| Compound | Space group | Functional | Average volume per atom [Å3/atom] | experimental value |
|---|---|---|---|---|
| Nb₂CuC | P6₃/mmc | r2SCAN | 14.0 | - |
| AgCrF₆ | P-1 | r2SCAN+U | 12.9 | - |
| SrRh₂H₇ | Fd-3m | r2SCAN | 8.6 | - |
| ScTi₂NbZn₂ | P4/mmm | PBE | 17.4 | - |
| δ-aluminum oxide hydroxide | Pmn2₁ | HSE06+D3 | 6.9 | volume = 7.05 Å³/atom (diffraction) |
| RbCu₂F₅ | C2/c | r2SCAN+rVV10 | 14.1 | - |
| LuBiF6 | P312 | HSE06 | 18.5 | - |
| MnSnF₆ | R-3 | r2SCAN | 14.4 | volume = 14.93 Å³/atom (diffraction) |